With r2SCAN meta-GGA, we obtain for Ag14Sb12O37 (space group P1) a net spin moment of 0.0 μ_B/atom.
Calculations on the (112) surface of Na6SbP (space group I41/amd) with r2SCAN meta-GGA yield an IP of 2.7 eV.
Calculations on yttrium-site calcium in orthorhombic AgBr2Cl2Y (space group Cmmm) with the study of a defect (r²SCAN, against HSE06's band edges, with one trapped carrier's self-interaction removed) yield an energy of formation of the defect with the Fermi energy at the gap centre, in the growth limit that favours it of 0.19 eV.
Calculations on tetragonal Co2NZn2 (space group P4/mmm) with r2SCAN meta-GGA yield a maximum local magnetic moment of 0.97 μ_B, a μ_0M of 0.00 T, a magnitude of the spin polarization at the Fermi level of 0.00 % and an energy gain of the FM state over the most stable alternative spin configuration of -25 meV per magnetic atom.
Calculations on K2Ti(OH)6 (space group R-3) with r²SCAN+rVV10 yield a net spin moment of 0.0 μ_B/atom.
With r2SCAN meta-GGA, we obtain for hexagonal Al6Ga6O19Sr (space group P63mc) a volume of 10 Å^3/atom.
With r²SCAN+U, we obtain for NiGe(OH)6 (space group P21) a ρ_calc of 3.44 g/cc and a decomposition energy ΔE_d (compound minus competing phases) of 16 meV per atom.
Calculations on cubic nickelous nitrate (space group Pa-3) with r²SCAN+U+rVV10 yield a volume of 11 Å^3/atom. Experimentally, it has a volume of 10.85 Å³/atom (diffraction).